| formula | symmetry | system | theory | computed E_g^dir [eV] | experimental value |
|---|---|---|---|---|---|
| PbF2 (plumbous fluoride) | Fm-3m, no. 225 | -3% (111) biaxial strain | GGA-PBE | 4.545 | unstrained PbF2 (cubic, Fm-3m): band gap = 5.0 eV |
| rock salt lithium bromide | - | - | HSE06 hybrid DFT | 6.213 | band gap = 7.6 eV |
| NaIO2H2 | Cmcm, no. 63 | - | HSE06@PBE | 3.531 | - |
| GeSi3 | C2/m | at 4 GPa | HSE06@PBE | 1.399 | - |
| ordered Ge0.25Si0.75O2 | Cmmm, no. 65 | under +1.12% shear between [010] and [001] | rSCAN | 4.643 | - |
| Ruddlesden–Popper Ba3Zr2O7 | - | - | GGA-PBE | 3.313 | - |
| AlB3N4 | Pmm2, no. 25 | - | GW (G₀W₀@PBE) | 4.426 | - |
| CaF2 | Pmc21 | - | revPBE | 6.694 | CaF2 (Fm-3m): smallest direct gap = 12.1 eV (far-UV reflectance) |